First-principles data

DFT (PBEsol) run on cubic Laves phase YIr2, -1% equibiaxial strain in (001) finished: V/N = 17 Å3/atom [expt.: unstrained YIr2 (Fd-3m): volume = 17.58 Å³/atom (diffraction)]
MACE-MPA-0 (machine-learned potential) run on tetragonal Fe (#139), +2.4% equibiaxial strain in (001) (remark: doubtful) finished: strain-induced change in total energy = 2.326 meV atom⁻¹, average in-plane stress (tensile positive) = 1.059 GPa
PBE+U run on EuAu3AlGe6 (R-3c) finished: V/N = 21 Å3/atom
DFT (r2SCAN) run on orthorhombic Cd4STe3 (#25) (remark: without LO-TO splitting) finished: highest-frequency Γ mode without LO–TO splitting = 253 cm-1
DFT (PBE) run on ZrSi4Ge5 (R3m) (remark: doubtful) finished: density of states N(E) averaged over approximately EF ± 0.2 eV = 0.125 states/eV per atom
vdW-DF run on orthorhombic PbZrO3 (#38), -3% equibiaxial strain in (001) finished: hole conductivity effective mass (directional harmonic mean) = 0.617 m₀
DFT (r2SCAN) run on rhombohedral ScZnInO4 (#160), +2.25% biaxial strain in (11-20), no Poisson relaxation finished: electron effective mass = 0.28 m₀
MACE-MPA-0 (machine-learned potential) run on rhombohedral Al2PAs (#160) (remark: without LO-TO splitting) finished: highest-frequency Γ mode without LO–TO splitting = 396 cm-1
HSE06@PBE run on cubic Al3InAs4 (#215) finished: calculated energy gap = 1.9 eV
rev-vdW-DF2 run on hexagonal WMoSe4 (#187) finished: calculated energy gap = 0.9 eV [expt.: Mo0.5W0.5Se2 (monolayer, P63/mmc): optical gap = 1.65 eV (monolayer, 12 K, photoluminescence)]
GW (G0W0 from PBE) run on trigonal InGa3S4 (#156) finished: calculated energy gap = 2.2 eV
rVV10 run on trigonal Ge2ScGaTe5 (#156) finished: D_calc = 5.606 g/cm^3, mean nearest-neighbor separation = 2.864 Å, lattice parameter a = 4.166 Å, lattice parameter c = 17.70 Å, ⟨dNN⟩ (Sc site, 6-fold coordination) = 2.950 Å
DFT (PBEsol) run on hexagonal Cu3Sn (#194), uniaxial [1-100] strain of +3%, laterally clamped finished: density of states N(E) averaged over approximately EF ± 0.2 eV = 0.285 states/eV per atom, uniaxial stress (tension positive) = 4.226 GPa
CHGNet 0.3.0 (machine-learned potential) run on tetragonal Li4NbO4 (#87) finished: V/N = 11 Å3/atom
rigid-ion Morse (force field) run on orthorhombic SnGeO4 (#65), -2% equibiaxial strain in (001) finished: lowest ω_opt(Γ) (< 0 if imaginary) = 162.2 cm-1
r2SCAN+rVV10 run on monoclinic MgHgW2O8 (#3) finished: V/N = 12 Å3/atom
DFT (PBE) run on AuAgZn2 (Fm-3m), +1.6% biaxial strain in the (001) plane (remark: without LO-TO splitting) finished: highest-frequency Γ mode without LO–TO splitting = 177 cm-1
DFT (r2SCAN) run on trigonal In5AlP5As (#156), [1-100] axis strained uniaxially by +0.8% finished: calculated smallest direct gap = 0.893 eV
revTPSS run on rhombohedral Pd3Fe (#166) finished: magnetic moment per atom = 1.0 μB per atom [expt.: Pd3Fe (Pm-3m): saturation moment per atom = 1.09 μB (experimental moment per formula unit)]
PET-MAD-S 1.6 (machine-learned potential) run on Sc6CoTe2 (P-62m), -1% uniaxial strain along [0001] finished: V/N = 22 Å3/atom
DFT (r2SCAN) run on BaSrHf2O6 (P4/mmm), +2.25% shear strain between [001] and [110] (remark: doubtful: the result may have an error that comes from the set-up or the analysis) finished: electron effective mass = 0.49 m₀
DFT (PBE) run on orthorhombic MnCoPdPt (#25) (remark: not the ground state) finished: V/N = 14 Å3/atom
PET-OMAD-S (machine-learned potential) run on rhombohedral MgScAlO4 (#160) finished: V/N = 11 Å3/atom
DFT-LDA run on AuCu3-type YSn3 (Pm-3m), on the lattice of YPb3 finished: bulk modulus B = 43 GPa